First-principles data

Q: What does r²SCAN give for tetragonal Mn6Cd2CN (P4/mmm, #123)?
A: The magnetic moment per atom is 2.09 Bohr magnetons per atom.

Q: What does GGA-PBEsol give for monoclinic ScPb2TaO6 (C2/m, #12)?
A: The hole effective mass mh* harmonically averaged over directions is 0.704 m₀.

Task: estimate the GGA-PBEsol result for monoclinic TiTa2W2Cr (C2/m, #12).
Answer: bulk elastic modulus 239 GPa

Task: estimate the LDA result for h-BN (P63/mmc) (-1.2% biaxial strain in the (0001) plane).
Answer: strain energy 9.172 meV/atom and average of the two in-plane principal stresses (tension taken as positive) -14.40 GPa

Q: What does GGA-PBE give for Rb2PdC2 (P-3m1) (+0.75% biaxial strain in the (0001) plane) (remark: without LO-TO splitting)?
A: The ω_max(Γ) is 1825 1/cm.
In the lab, unstrained Rb2PdC2 (P-3m1) shows a highest zone-centre phonon of 1842 cm⁻¹ (powder, Raman).

Task: estimate the GGA-PBEsol result for orthorhombic Ti2Pt2GeSi (Pmn21, #31) (uniaxial strain ε = -0.5% along [010]) (remark: doubtful: the average over energy may be far from the value at the Fermi level itself, and can even change the other way).
Answer: mean density of states in a window of roughly ±0.4 eV centred on EF 0.449 states/eV per atom

Task: estimate the GGA-PBEsol result for rhombohedral CuTiO2 (R-3m, #166) (+1.5% biaxial strain parallel to (0001)).
Answer: ε⊥ (normal to the (0001) plane) -0.851 %

Q: What does GGA-PBEsol give for anatase-type tin dioxide (uniaxial [110] strain of -3%, laterally clamped)?
A: The static dielectric constant ε0 is 9.2.
Measurements on unstrained SnO2 (cassiterite, P42/mnm) find a static permittivity of 14 (natural mineral grains).

Q: What does GGA-PBEsol give for trigonal Ge5Si (P3m1, #156) (-2% biaxial strain parallel to (0001))?
A: The strain energy is 10.46 meV/atom and the average of the two in-plane principal stresses (tension taken as positive) is -3.847 GPa.

Task: estimate the LDA+U result for a sheet of NiClI (+1.2% biaxial strain in its plane) (remark: doubtful).
Answer: maximum local spin moment 1.532 Bohr magnetons

Q: What does r²SCAN give for a sheet of Hf2TiSe3Te3?
A: The mean density of states in a window of roughly ±0.2 eV centred on EF is 0.182 states/eV per atom.

Task: estimate the PBE+U result for orthorhombic LaCdCr3O7 (Cmm2, #35).
Answer: length of lattice vector a 10.87 Å, unit cell dimension b 11.31 Å and lattice constant c 5.547 Å

Q: What does GGA-PBEsol give for NbMoCo (Ima2)?
A: The density ρ is 9.567 g/cm³, the average nearest-neighbor distance ⟨dNN⟩ is 2.502 Å, the length of lattice vector a is 4.825 Å, the unit cell dimension b is 5.967 Å, the lattice constant c is 5.975 Å and the Nb-site bond length averaged over the 15 nearest neighbours is 2.907 Å.

Q: What does HSE03 give for a sheet of InTaS2Se2 (remark: doubtful)?
A: The IP is 6.02 eV.

Task: estimate the GGA-PBE result for orthorhombic PdNiGe2 (Pmn21, #31).
Answer: DOS(EF) 0.298 states/eV per atom

Q: What does GW (G0W0 from PBE) give for orthorhombic AuScSn2O6 (Pmm2, #25) (under 2.5 GPa pressure)?
A: The theoretical min. direct gap is 2.268 eV.